With DFT-HSE06, we obtain for the Oᵢ (q = 0) defect in ScZn₂SbO₆ (R3) (40-atom cell, from the pure elements) (remark: doubtful: it includes the strain energy of another functional's geometry) a formation enthalpy of 2.1 eV.

With DFT-PBEsol, we obtain for Ru₇Ni₃ (P-6m2) an electronic density of states near the Fermi level (within about 0.4 eV) of 1.135 states/eV per atom, a spin polarization near EF of -16.09 % and a maximum local spin moment of 0.557 Bohr magnetons.

With rev-vdW-DF2, we obtain for Cr₂RhN (P-6m2) an electronic density of states near the Fermi level (within about 0.4 eV) of 0.909 states/eV per atom.

Calculations on the Ni_Ir (q = 0) defect (next to 10 Ir and 2 Ni) in Ir₃Ni (Pmmm) (32-atom cell) with DFT-HSE06 yield an electronic density of states near the Fermi level (within about 0.4 eV) of 0.819 states/eV per atom.

With DFT-r2SCAN, we obtain for the Vac_Si (q = 0) defect (next to 4 Si, 2 Ta and 2 V) in TiTa₂VSi₈ (C2) (36-atom cell) an average outward breathing displacement of the defect's nearest neighbours of -0.010 Å and a largest displacement of a host atom of 0.165 Å.

Calculations on La₃Pd (Pnma) with DFT-r2SCAN yield an electronic density of states near the Fermi level (within about 0.4 eV) of 1.170 states/eV per atom.

In experiments on Ga0.4Al0.6N (alloy, wurtzite, P63mc), the band gap is 4.72 eV (film, 295 K, optical transmission). Calculations on the (010) surface of ordered Ga₀.₄Al₀.₆N (C2/m) (8.2 Å film) with DFT-PBEsol yield a theoretical minimum direct energy gap of 2.070 eV.

With MACE-MPA-0 (machine-learned potential), we obtain for Ba₂SrLu₄O₉ (R3) a bulk modulus K of 113 GPa.

Calculations on WCrO₄ (Cmmm) with DFT-HSE06 (remark: not the ground state) yield an electronic density of states near the Fermi level (within about 0.4 eV) of 0.084 states/eV per atom, a spin polarization near EF of 17.19 % and a maximum local spin moment of 2.598 Bohr magnetons.

Calculations on the (010) surface of IrCu (C2/m) (8.0 Å film) with DFT-PBEsol yield a work function φ of 4.8 eV.

Calculations on the Pb_Sn defect in Ca₅Sn₂Sb (Fmmm) (1 in 8) with DFT-r2SCAN yield a unit-cell edge length a of 11.54 Å, a lattice constant b of 11.53 Å, a lattice parameter c of 15.08 Å, a ⟨d⟩ from the doped site to its 9 NNs of 3.224 Å and a volumetric strain based on volume per atom of 0.248 %.

With DFT-r2SCAN, we obtain for the (100) surface of Cu₂PS₄ (I-42m) (13.3 Å film) a surface energy σ of 0.3 J m⁻².

With DFT-PBEsol, we obtain for the Al_Ge defect (next to 2 Ge and 6 Sc) in ScGe₂ (Cmcm) (1 in 36) a substitution energy of 0.7 eV.

Calculations on the Vac_W (q = 0) defect (site 3 of 3) in V₃W₃N₄ (P4mm) (40-atom cell, from the pure elements) with SevenNet-0 (machine-learned potential) yield a formation enthalpy of 0.2 eV.

With DFT-r2SCAN, we obtain for the Hfᵢ (q = 0) defect in Hf₅Pt₃ (P6₃/mcm) (32-atom cell, Hf-rich) a formation enthalpy of 3.3 eV.

With DFT-HSE06, we obtain for P substituting for O in spinel ZnGa2O4 (Fd-3m) (1 in 16) a theoretical largest eigenvalue gap in the neighborhood of the Fermi level of 1.621 eV and a theoretical E_gap (HOMO-LUMO) of 0.000 eV.

With DFT-r2SCAN, we obtain for Sr substituting for Ba in BaMgLaRuO6 (I-4) (1 in 4) (remark: not the ground state) a unit-cell edge length a of 5.586 Å, a lattice parameter c of 8.038 Å, a ⟨d⟩ from the doped site to its 12 NNs of 2.784 Å and a volumetric strain based on volume per atom of -0.961 %.

With MS1, we obtain for InGaSeTe (P6₃mc) a theoretical minimum direct energy gap of 0.919 eV.

Calculations on Mn₆Fe₅Ge (Cmmm) with optPBE-vdW yield an electronic density of states near the Fermi level (within about 0.4 eV) of 1.228 states/eV per atom, a spin polarization near EF of 39.74 % and a maximum local spin moment of 1.959 Bohr magnetons.

With r2SCAN+SOC, we obtain for the (11-20) surface of Ta₂BP (P6₃/mmc) (8.3 Å film) (remark: doubtful: it includes the strain energy of another functional's geometry) a surface energy σ of 3.2 J m⁻².

With DFT-PBEsol, we obtain for Y6RuRh5 (Cmmm) a mean atomic volume of 19 Å³ per atom.

Measurements on BaMg2Bi2 (P-3m1) find a volume of 33.63 Å³/atom (diffraction). With DFT-PBEsol, we obtain for BaMg2Bi2 (Fmmm) a mean atomic volume of 31 Å³ per atom.

With PET-OMat-S (machine-learned potential), we obtain for the (111) surface of Mg₆Si₂N (Fm-3m) (19.5 Å film) a surface energy σ of 0.7 J m⁻².

Calculations on the (110) surface of TaWGe₂Si₂ (P4/mmm) (11.6 Å film) with DFT-HSE06 yield a work function φ of 4.4 eV.